Formula & Symmetry & System & Functional & Result & measured \\
\hline
scandium orthovanadate & P2/c & - & PBEsol & volume 10.1 Å³/atom & ScVO4 (I41/amd): volume = 11.79 Å³/atom (296 K, diffraction) \\
Cs3K2AgSb2 & R-3m & -3% biaxial strain in the (0001) plane & HSE06 & lattice constant a 6.108 Å; lattice constant c 30.01 Å; density 4.256 g/cm³; mean distance to the nearest neighbour 3.316 Å; shortest distance from K to its first shell of neighbours 3.618 Å; longest distance from K to its first shell of neighbours 3.823 Å & - \\